Q: What does r²SCAN+D3(BJ) give for monoclinic gallium monotelluride (space group C2/m)?
A: The hole effective mass m$_{h}$* harmonically averaged over directions is 0.371 m_e.
When it is measured, the hole mass is 0.6 m_e (single crystal, density-of-states mass from a fit to Hall data).

Task: estimate the PET-OMat-S (machine-learned potential) result for Hg$_{2}$Cu$_{2}$Mg$_{3}$P$_{4}$ (space group P$\bar{3}$m1).
Answer: incompressibility 72 GPa

Q: What does SevenNet-0 (machine-learned potential) give for sigma-AlTa$_{2}$ (under biaxial strain of +2.4% in the (001) plane)?
A: The V/N is 18 Å3/atom.

Task: estimate the LAK result for Ir$_{3}$CrLa$_{2}$P$_{4}$ (space group P$\bar{4}$m2).
Answer: near-Fermi-level density of states (DOS, window half-width ≈ 0.2 eV) 0.326 states/eV per atom, spin polarization P close to the Fermi level 4.44 % and maximum site-projected spin moment 3.257 μB

Task: estimate the DFT-PBEsol result for CdAu$_{2}$GeTe$_{4}$ (space group I$\bar{4}$2m).
Answer: near-Fermi-level density of states (DOS, window half-width ≈ 0.2 eV) 0.152 states/eV per atom

Q: What does PET-MAD-S 1.6 (machine-learned potential) give for AuCd4 (space group I4/mmm) (remark: without LO-TO splitting)?
A: The ω$_{max}$(Γ) is 120 1/cm.

Q: What does DFT-PBEsol give for AlTi$_{2}$SmN (space group P4/mmm) (at a pressure of 1.5 GPa)?
A: The near-Fermi-level density of states (DOS, window half-width ≈ 0.2 eV) is 1.834 states/eV per atom, the spin polarization P close to the Fermi level is 58.52 % and the maximum site-projected spin moment is 5.262 μB.

Q: What does DFT-r2SCAN give for InAl$_{3}$Au$_{2}$Ag (space group Amm2)?
A: The V/N is 18 Å3/atom.

Q: What does HSE06@PBE give for Al2TaNbO8 (space group Cm) (-1% biaxial strain in the (100) plane)?
A: The calculated band gap E$_{g}$ is 5.7 eV.

Task: estimate the WC result for C$_{4}$H$_{16}$Cl$_{6}$N$_{2}$Pt (space group Immm) (-2.4% [100] uniaxial strain).
Answer: calculated band gap E$_{g}$ 2.1 eV

Task: estimate the DFT-PBEsol result for InAg$_{3}$ (space group I4/mmm) (-0.8% [001] uniaxial strain).
Answer: calculated band gap E$_{g}$ 0.0 eV

Q: What does PET-MAD-S 1.6 (machine-learned potential) give for ScBaSiF (space group P4/nmm)?
A: The formation energy from the elements is -2.0 eV per atom.